{"compound": "Al1 Ga5 N2 P4", "space_group": "P3m1", "method": "SG4", "min. optical phonon freq. at Γ (imag. as negative) [cm-1]": 47.40}
{"compound": "CuIrSnS4", "space_group": "Imma", "method": "optB88-vdW", "directionally averaged hole effective mass (harmonic mean) [m₀]": 0.663}
{"compound": "Al2AsBi", "space_group": "C222", "system": "on the lattice of Al2AsSb", "method": "r²SCAN", "mean distance to the closest neighbouring atom [Å]": 2.509, "mean bond length between the Bi site and its 4 nearest neighbours [Å]": 2.684}
{"compound": "SrGa2S2Se2", "space_group": "Cccm", "method": "r²SCAN", "min. optical phonon freq. at Γ (imag. as negative) [cm-1]": 52.85}
{"compound": "Cu3 P1 Te4", "space_group": "P4̄3m", "method": "vdW-DF3-opt1", "DOS near EF (about ±0.2 eV) [states/eV per atom]": 0.418}
{"compound": "α-cristobalite SiO2", "space_group": "P41212", "experiment": "volume = 14.36 Å³/atom (301 K, diffraction)", "method": "r2SCAN+D3(BJ)", "cell volume per atom [Å³ per atom]": 14}
{"compound": "ordered Na₀.₅K₀.₅H", "space_group": "R3m", "method": "DD-r2SCANH", "computed lowest direct band-gap energy E_dir [eV]": 6.012}
{"compound": "Al2 As1 In2 N1 Sb2", "space_group": "Fmm2", "method": "GGA-PBEsol", "min. optical phonon freq. at Γ (imag. as negative) [cm-1]": 53.24}